Calculated properties

chalcopyrite MgSiAs2 (I-42d)
functional: HSE06 hybrid DFT
calculated smallest direct gap: 1.839 eV
median energy of the optical transitions: 5.078 eV
expt.: optical gap = 1.83 eV (at an unstated temperature)